compound & symmetry & case & experiment & method & remark & volume [Å³/atom] \\
\hline
Co2NiSi6 & #164 & -2.4% (0001) biaxial strain & - & GFN1-xTB (tight binding) & - & 13.7 \\
MnSe & #36 & under uniaxial strain of +1% in the [010] direction & unstrained MnSe (P63mc): volume = 24.70 Å³/atom (diffraction) & MACE-MPA-0+D3(BJ) (machine-learned potential) & - & 25.4 \\
Ru4Cu3Al3 & #12 & -1.5% (001) biaxial strain & - & PET-OMAD-S (machine-learned potential) & - & 12.7 \\
CO2 & #180 & - & CO2 (Pa-3): volume = 14.82 Å³/atom (150 K, diffraction) & PBE+D3(BJ) & - & 8.2 \\
MgZnCl4 & #12 & - & - & PBE+D3(BJ) & - & 21.6 \\
AlInSiGeO7 & #1 & - & - & PBE & - & 11.5 \\
InGaSe3 & #12 & - & - & PBEsol & - & 24.4 \\
CuRh2O4 & Fd-3m & - & CuRh2O4 (I41/amd): volume = 10.76 Å³/atom (295 K, diffraction) & LDA & doubtful & 10.5 \\
HfGeO4 & #31 & - & HfGeO4 (I41/a): volume = 10.34 Å³/atom (diffraction) & PET-MAD-S 1.6 (machine-learned potential) & - & 17.7 \\
H2CdO2 & #164 & -1.6% (0001) biaxial strain & unstrained H2CdO2 (Cm): volume = 9.85 Å³/atom (diffraction) & PET-OMAD-S+D3(BJ) (machine-learned potential) & - & 9.3 \\
8H-ZnS & - & - & volume = 19.71 Å³/atom (8-layer polytype, diffraction) & CHGNet 0.3.0 (machine-learned potential) & - & 20.2 \\
2H-WSe2 & - & under uniaxial strain of +2% in the [11-20] direction & unstrained WSe2 (P63/mmc): volume = 20.15 Å³/atom (diffraction) & GFN1-xTB (tight binding) & - & 19.1 \\
Hf2ZrSnSe8 & #121 & - & - & PBEsol & - & 23.5 \\
Cu2InAlO4 & P-3m1 & - & - & PBEsol & - & 11.8 \\
HfZr2NbO8 & #38 & - & - & SevenNet-0 (machine-learned potential) & - & 11.4 \\
SnPt2Sb2Te6 & #160 & -3% (0001) biaxial strain & - & rev-vdW-DF2 & - & 27.1 \\
Hf3Zr2S3Se7 & #156 & +0.75% (0001) biaxial strain & - & r²SCAN+D3(BJ) & - & 24.7 \\
GaIn3O6 & #8 & +1.6% (001) biaxial strain & - & PET-OMAD-S (machine-learned potential) & - & 12.6 \\
high cristobalite (SiO2) & - & - & volume = 15.04 Å³/atom (diffraction) & rigid-ion Morse (force field) & - & 17.0 \\
PbGeSi2O8 & P3m1 & - & - & r2SCAN & - & 21.1 \\
ReO3 & #182 & -3% (0001) biaxial strain & unstrained ReO3 (Pm-3m): volume = 13.02 Å³/atom (diffraction) & MACE-MPA-0 (machine-learned potential) & - & 11.5 \\
La2WO6 & #19 & - & La2WO6 (Pmn21): volume = 15.04 Å³/atom (298 K, diffraction) & SevenNet-0 (machine-learned potential) & - & 15.3 \\
Ti4Co5Ni & P4/mmm & - & - & PBEsol & - & 12.1 \\
HfSnSe4 & #164 & - & - & PBE+D3(BJ) & - & 25.1 \\